DFT results

Calculations on AuBaSn (P63/mmc) with WC (remark: doubtful: it relaxed to a cell whose proportions differ from the given one's by over 8%) yield a cell volume per atom of 30.2 Å³ per atom.
Calculations on BiSb3SeTe5 (Cm) with rVV10 yield a cell volume per atom of 33.7 Å³ per atom.
Calculations on ScNiC2 (Amm2) with r2SCAN meta-GGA yield a cell volume per atom of 10.6 Å³ per atom.
When unstrained BeO (P42/mnm) is measured, the volume is 6.97 Å³/atom (diffraction). Calculations on beta-BeO (+1.5% axial strain in the [100] direction) with MACE-MPA-0+D3(BJ) (machine-learned potential) yield a cell volume per atom of 7.1 Å³ per atom.